Zr2MoC2P (R3m, no. 160) | DFT (r2SCAN) | crystal density: 6.80 g/cm3 | cohesive energy (E_coh): 6.79 eV/atom | density of states at the Fermi level: 0.544 per eV per atom
ZnAs2 (zinc arsenide) (Pna2_1, no. 33) | hybrid DFT (HSE06) | calculated band gap E_g: 1.68 eV [observed: ZnAs2 (P21/c): band gap = 0.98 eV (300 K, exciton line in transmission plus binding energy)]